DFT results

LiCa3SbO6 [No. 167]
functional: a hybrid's calculation of manganese's light (HSE06 ΔSCF on r2SCAN+U's structure, scaled to measurement)
Mn⁴⁺ R-line energy: 1.78 eV

cubic GaN doped with zinc to a concentration of 10^16 cm⁻³ and grown at 1000 °C and anion share 1
functional: VASP (PBEsol with hybrid band edges)
acceptor ionisation energy: 0.370 eV

TaSbO5 [No. 2], neutral V_O defect
functional: r²SCAN
change in net spin moment caused by a single vacancy: 0.00 μB

CsZnCl3 [No. 194]
functional: r2SCAN+rVV10
density ρ: 3.81 g/cm3
E_hull (compound itself excluded from the hull): -3 meV per atom
cohesive energy of the solid: 3.14 eV atom⁻¹

GaAl3P2Se2 [R3m]
functional: HSE
theoretical band-gap energy: 1.81 eV

YbCo2Ge2 [I4/mmm], (001) surface, another cut, no spin
functional: r²SCAN
work function φ: 2.30 eV

NiRhBi6 [C2/m]
functional: r²SCAN
theoretical band-gap energy: 0.00 eV

PbPaF7 [P21/m], element: F, temperature: 800, vacancies: 0
functional: PET-MAD, by classical dynamics
log₁₀ of the fluorine tracer diffusion coefficient D* (or its upper limit) in the pristine crystal at 800 K, from MD with a universal interatomic potential: -5.10 cm²/s
log₁₀ σ_ion of F (value or upper limit, 800 K, perfect crystal, uMLIP-MD): -0.12 S/cm

barium metaniobate [No. 55], (010)-oriented surface
functional: r2SCAN+rVV10
electron affinity Eea calculated with a semilocal XC functional: 2.76 eV
ionization potential (semilocal DFT): 5.86 eV

Ag3Te2 [No. 129]
functional: r²SCAN
density ρ: 7.33 g/cm3
E_hull (compound itself excluded from the hull): 65 meV per atom
cohesive energy of the solid: 2.66 eV atom⁻¹
density of states at the Fermi level: 0.43 per eV per atom

Li2PO2N [No. 36]
functional: r²SCAN
theoretical band-gap energy: 6.53 eV

W3ReSiP5 [Cm]
functional: r²SCAN
net magnetic moment μ: 0.00 Bohr magnetons per atom

NaLuTe2 [No. 164]
functional: r²SCAN
volume per atom: 30.9 Å^3/atom

CsLaTiO4 [Pnma]
functional: r²SCAN
heat of formation: -3.14 eV atom⁻¹

Sr2BiF [P21/c], interstitial H
functional: r2SCAN, against HSE06's band edges
position of the defect's donor level below E_CBM: 0.74 eV
acceptor ionization energy ΔEA from the valence band edge: 0.53 eV
depth ΔE of the deepest defect level from the closer of Ec and Ev: 0.53 eV

Ge–45% Si alloy with aluminum doping of 10^17.8 cm⁻³, grown at 600 °C under a hydrogen partial pressure of 10^−1 bar and post-annealed at 300 °C
functional: HSE (25% exact exchange in Si, 33% in Ge) defect energies with mass action
remark: an upper limit
compensating charge density (log10 of the value in cm⁻³): 12

CaB4O7 [Pmn21]
functional: HSE
theoretical minimum vertical gap between the valence and conduction bands: 8.93 eV

NaBaMgAg [No. 129]
functional: r²SCAN
net magnetic moment μ: 0.00 Bohr magnetons per atom

sodium molybdate [No. 227]
functional: DD-r2SCANH with spin-orbit coupling
theoretical band-gap energy: 8.01 eV
experiment: optical gap 4.57 eV (absorption edge from [F(R)hv]^2 plot, UV-Vis diffuse reflectance)

Ca2CeO4 [Pbam], (010) surface
functional: r²SCAN
ionization energy: 4.76 eV

La2ThTe3 [I4/mmm], (110) surface
functional: r2SCAN+rVV10
surface energy σ: 0.58 J/m2

BaAgBi [P4/nmm]
functional: r²SCAN
heat of formation: -0.72 eV atom⁻¹

threefold vacancy in HfO2 at Δμ(O) = −2.1 eV
functional: HSE
thermal ionisation energy of the first trapped electron: 2.10 eV
defect relaxation energy for the first captured electron: 1.28 eV
effective correlation energy U: 0.515 eV
binding energy (BE): 0.000 eV

TaO(AsO4) [No. 85]
functional: r²SCAN
heat of formation: -2.21 eV atom⁻¹

DyCo3B2 [No. 191], (10-10)-oriented surface
functional: learned potential, on a structure that it relaxed and DFT didn't
adsorption energy of atomic nitrogen with the structure optimized and evaluated by a machine-learning potential: -1.12 eV

hexagonal perovskite Ba5Ta4O15
functional: r²SCAN
net magnetic moment μ: 0.00 Bohr magnetons per atom

Ni3RhAs3Te2 [No. 160]
functional: r²SCAN
net magnetic moment μ: 0.00 Bohr magnetons per atom

HfTiN2 [No. 194]
functional: r²SCAN
net magnetic moment μ: 0.00 Bohr magnetons per atom

Co2FeGa [Fm-3m], (110) surface
functional: learned potential, on a structure that it relaxed and DFT didn't
adsorption energy of atomic hydrogen with the structure optimized and evaluated by a machine-learning potential: -0.74 eV
E_ads(CH3) from MLIP relaxation: 0.20 eV
ΔE_H* − ΔE_CH3* (ML potential, structure optimized with the same potential): -0.95 eV

LiSrF3 [No. 221]
functional: r2SCAN+rVV10
net magnetic moment μ: 0.00 Bohr magnetons per atom

GaAs (dopant: Be, doping density: 10^18.2/cm³, growth: 600 °C at anion share 0.35)
functional: VASP (PBEsol with hybrid band edges)
log₁₀ of the valence-band hole concentration in cm⁻³: 18.20
acceptor ionisation energy: 0.0202 eV
compensating charge density (log10 of the value in cm⁻³): 12.26
supersaturation Δμ: -0.382 eV

Li2CdCl4 [Pbam]
functional: r2SCAN+rVV10
heat of formation: -1.81 eV atom⁻¹